[DFT (r2SCAN)] TiTaN3 [No. 12]: volume = 12.2 Å³ per atom
[DFT (r2SCAN)] CrIrSi2 [P21/c]: volume = 13.0 Å³ per atom
[r2SCAN+U] CuVF4 [No. 65]: volume = 12.2 Å³ per atom
[DFT (r2SCAN)] MnFeAl2 [No. 123], nonmagnetic calculation: volume = 11.8 Å³ per atom
[hybrid DFT (HSE06)] Cu2RuO5 [No. 1]: volume = 10.5 Å³ per atom
[r2SCANh] gold monoiodide [No. 138]: volume = 35.2 Å³ per atom [lab value: volume = 32.48 Å³/atom (diffraction)]
[DFT (r2SCAN)] Sr2AgF7 [I4/mcm]: volume = 15.2 Å³ per atom
[DFT (r2SCAN)] Ga2WN4 [No. 9]: volume = 13.9 Å³ per atom